We ran vdW-DF-C09 on Na4CuPdF8 in P-1 and found that its largest on-site spin moment is 0.659 μB.

When TiVO$_4$ in Pmn2$_1$, #31 is calculated with r2SCAN, the largest on-site spin moment is 0.756 μB.

We ran LDA+U on NaCoZr$_2$F$_{11}$ in C2/m, #12 and found that its largest on-site spin moment is 2.696 μB.

When a 2D form of NiClI in R3m, #160 (3-layer slab) is calculated with optB88-vdW, the largest on-site spin moment is 1.340 μB.

We ran HSE06 on Ba2LaRuO6 in R-3 and found that its largest on-site spin moment is 2.192 μB. Measurements on Ba2LaRuO6 (P-1) find an ordered moment of 1.96 μB (powder, for Ru, neutron diffraction).

When a 2D form of Cr$_2$Cl$_3$Br$_3$ in R3, #146 (2-layer slab) is calculated with MS2, the largest on-site spin moment is 2.898 μB.

When olivine LiMnAsO$_4$ is calculated with WC (remark: not the ground state), the largest on-site spin moment is 4.391 μB.

We ran r2SCAN+rVV10 on a sheet of GeCr2SiTe6 in R3 (1 layer) and found that its largest on-site spin moment is 3.139 μB.